First-principles data

Calculations on neutral interstitial La (La$_{\mathrm{i}}$) in La$_{2}$Se$_{2}$HF in P$\bar{6}$m2, #187 (24 atoms/cell) with TASK yield a theoretical largest E$_{g}$ near the Fermi energy of 2.817 eV and a theoretical gap between the highest occupied and lowest unoccupied levels of 0.000 eV. Calculations on neutral H at an interstitial site (H$_{\mathrm{i}}$) in TlSe-type InKS$_{2}$ (32 atoms/cell) with r²SCAN+rVV10 yield a theoretical largest E$_{g}$ near the Fermi energy of 2.328 eV and a theoretical gap between the highest occupied and lowest unoccupied levels of 0.000 eV. Calculations on scheelite-type VYO$_{4}$ with DSH yield a theoretical largest E$_{g}$ near the Fermi energy of 5.889 eV and a theoretical gap between the highest occupied and lowest unoccupied levels of 5.889 eV. When VYO4 (I41/amd) is measured, the band gap is 3.8 eV. Calculations on WBa$_{2}$O$_{5}$ in Pnma, #62 with hybrid DFT (HSE06) yield a theoretical largest E$_{g}$ near the Fermi energy of 4.269 eV and a theoretical gap between the highest occupied and lowest unoccupied levels of 4.269 eV. Experimentally, it has a band gap of 3.9 eV (powder, UV-vis diffuse reflectance). Calculations on Rh at the Nb position (RhNb) in palmierite-type Nb$_{2}$Ba$_{3}$O$_{8}$ (1-in-4 replacement) with hybrid DFT (HSE06) (remark: doubtful) yield a theoretical largest E$_{g}$ near the Fermi energy of 2.599 eV. With HISS, we obtain for I at the Te position (ITe) in PbCs$_{2}$Te$_{2}$ in C2/c, #15 (1-in-12 replacement) a theoretical largest E$_{g}$ near the Fermi energy of 0.940 eV, a theoretical gap between the highest occupied and lowest unoccupied levels of 0.940 eV, a net spin magnetic moment per cell of 1 Bohr magnetons and a highest spin moment of any atom of 0.274 Bohr magnetons. Calculations on Al$_{2}$InScN$_{4}$ in Pmm2, #25 with DFT (LDA) yield a theoretical largest E$_{g}$ near the Fermi energy of 1.612 eV and a theoretical gap between the highest occupied and lowest unoccupied levels of 1.612 eV. Calculations on In substituting for Hg in MgHg2S3 in Imm2 (1 in 10) with hybrid DFT (HSE06) yield a theoretical largest E$_{g}$ near the Fermi energy of 1.438 eV and a theoretical gap between the highest occupied and lowest unoccupied levels of 0.000 eV.